Simulation summary

Within PW91, aluminum (Al) [I4/mmm] is found to have a total DOS at the Fermi energy of 0.459 states/eV per atom and a mean Fermi speed of 14.97 10⁵ m/s.
La2ScAlO6 [C2/m] was studied in DFT (PBEsol), where its electron effective mass equals 0.89 m_0.
Within PW91, intermetallic Fe₂RhCo [Cmmm] (+0.5% isotropic strain within the (100) plane) is found to have a mean density of states in a window of roughly ±0.2 eV centred on EF of 0.911 states/eV per atom, a spin polarization near the Fermi level of -62.27 % and a largest on-site spin moment of 2.936 μ_B.
Within HSE06@PBE, an atomically thin sheet of tungsten molybdenum sulfide (W₂MoS₆) is found to have an ionisation energy of 5.96 eV.
SiCO₄ [P2₁] (-2.4% isotropic strain within the (001) plane) was studied in DFT (PBEsol), where its total energy per atom referenced to zero strain equals 5.929 meV per atom and its average in-plane normal stress (+ tensile, − compressive) equals -3.635 GPa.
Within DFT (PBE), magnesium iron nickel oxide (Mg₆FeNiO₈) [Fm3̄m] (remark: not the ground state; doubtful) is found to have a formation energy from the elements of -2.20 eV/atom.
magnesium zinc oxide (MgZn₂O₃) [C2/m] was studied in DFT (PBE), where its electron effective mass equals 0.24 m_0.
Ni4MnCu3 [I4/mmm] was studied in DFT-LDA (remark: doubtful: it includes the strain energy of another functional's geometry), where its formation energy from the elements equals 0.11 eV/atom.
CuCrTiS4 [Imma] (+1% biaxial strain in the (100) plane) was studied in MACE-MPA-0 (machine-learned potential), where its average volume per atom equals 18.0 Å³/atom.
PbZnSeTe [P3m1] was studied in DFT-LDA (remark: doubtful: the gap is so narrow that the bands may be inverted), where its hole eff. mass (directional harmonic avg.) equals 0.334 m_0.
cesium silver oxide (Cs₃AgO) [P6₃/mmc] (-3% isotropic strain within the (101̄0) plane) was studied in mBJ, where its computed minimum direct band gap equals 2.036 eV.
Within PBE0, NaCrP₂S₇ [C2] (+2.4% isotropic strain within the (001) plane) is found to have a computed band gap of 3.49 eV.
Within DFT (PBEsol), Al2PAs [R3m] (+2% biaxial strain in the (0001) plane) is found to have a wavenumber of the lowest-lying optical phonon at the Brillouin zone centre (negative if imaginary) of 87.10 1/cm and a mean electronic dielectric constant ε∞ of 9.038.
vanadium lead germanide (V₂PbGe) [Pmmm] was studied in PET-OMat-S (machine-learned potential), where its formation energy from the elements equals 0.39 eV/atom.
Within r2SCAN+rVV10, ZnGeSe₂ [P4mm] is found to have a formation energy from the elements of -0.08 eV/atom.
Within DFT (PBEsol), α-magnesium antimonide (-1% isotropic strain within the (112̄0) plane) (remark: without LO-TO splitting) is found to have a highest phonon wavenumber at q = 0 (without LO–TO splitting) of 248 1/cm.
Heusler VCo₂Al was studied in DFT-LDA, where its average volume per atom equals 11.1 Å³/atom.
Within DFT-LDA, PtSTe [Cm] (uniaxially strained by -1.5% along [010]) is found to have a computed band gap of 0.00 eV.
barium calcium titanium oxide (BaCaTi₂O₆) [Pm] (keeping the BaSrTi₂O₆ lattice) was studied in DFT (PBE), where its computed band gap equals 2.25 eV.
NaBaHfBiO6 [F-43m] was studied in SevenNet-0 (machine-learned potential), where its average volume per atom equals 14.8 Å³/atom.
Within PBEsol0, lithium iodide (LiI) [Fm3̄m] is found to have a computed band gap of 5.92 eV. Measurements on it find a band gap of 6.0 eV.
Co₂Te₂O₉ [Fdd2] was studied in PBE+U, where its lattice parameter a equals 6.198 Å, its length of lattice vector b equals 24.91 Å and its unit-cell parameter c equals 7.922 Å.
fcc iridium was studied in PET-OMat-S (machine-learned potential), where its average volume per atom equals 14.5 Å³/atom. As measured, it has a volume of 14.15 Å³/atom (diffraction).
MgAl2 [Fd-3m] was studied in MACE-MPA-0 (machine-learned potential), where its average volume per atom equals 18.8 Å³/atom.